gudmundite (FeSSb) by DFT-HSE06 => calculated energy gap 1.30 eV
AlSe (C2/m) by MS2 (remark: doubtful: it includes the strain energy of another functional's geometry) => relative energy vs. the R3m polymorph 56.10 meV atom⁻¹
Al$_{2}$B (R$\bar{3}$m, rhombohedral) by PET-OMAD-S (machine-learned potential) => volume per atom 12.7 Å3/atom
AsCaRu (P$\bar{6}$m2, hexagonal) by DFT-PBEsol => bulk modulus B 85 GPa
Ga4AlSb5 (I-4m2) by DFT-PBEsol => bulk modulus B 52 GPa
nickel disilicide (Fm$\bar{3}$m, cubic), (110) biaxial strain, ε = +2.25% by DFT-r2SCAN => volume per atom 13.4 Å3/atom [measured: unstrained NiSi2 (Fm-3m): volume = 13.17 Å³/atom (diffraction)]
CrV$_{4}$ (R$\bar{3}$m, rhombohedral), at 12 GPa by DFT-PBEsol => volume per atom 11.9 Å3/atom
2H-SiC (P63mc), -1.6% uniaxial strain along [1-100] by DFT-HSE06 => calculated energy gap 3.09 eV [measured: unstrained SiC (2H, P63mc): band gap = 3.2 eV]
SrBi2O4 (R-3m), +4.5% uniaxial strain along [11-20], other dimensions held by CHGNet 0.3.0+D3(BJ) (machine-learned potential) => energy relative to the unstrained structure 9.790 meV atom⁻¹, σ (uniaxial, tension positive) 3.624 GPa
BaGe$_{3}$Pd (I4mm, tetragonal), at 1 GPa by SCAN => DOS within ~0.2 eV of E$_{F}$ 0.363 states/eV per atom
Li$_{2}$W$_{3}$ (I4/mmm, tetragonal) by DFT (LDA) => DOS within ~0.4 eV of E$_{F}$ 0.782 states/eV per atom
AlGa$_{3}$NP$_{3}$ (Pmm2, orthorhombic) by PET-OMat-S (machine-learned potential) => heat of formation -0.44 eV/atom
AgAuInPd (P4$_{2}$/mmc, tetragonal) by DFT-r2SCAN => DOS within ~0.2 eV of E$_{F}$ 0.344 states/eV per atom
Al$_{4}$CaCd (F$\bar{4}$3m, cubic) by DFT-r2SCAN => mean free path l$_{e}$ of conduction electrons at 300 K 5.518 nm
CoMn$_{2}$Sn (F$\bar{4}$3m, cubic), uniaxial strain ε = +1.2% along [111] by MACE-MPA-0 (machine-learned potential) => energy relative to the unstrained structure 1.443 meV atom⁻¹, σ (uniaxial, tension positive) 2.757 GPa
CrPd$_{2}$Pt$_{8}$W (Fmmm, orthorhombic) by r2SCAN+rVV10 => DOS within ~0.4 eV of E$_{F}$ 1.011 states/eV per atom, spin polarization near E$_{F}$ 13.81 %, maximum site-projected spin moment 2.841 Bohr magnetons, mixing energy relative to WPt$_{4}$Pd and CrPt$_{4}$Pd in the Pmmm structure -0.213 meV atom⁻¹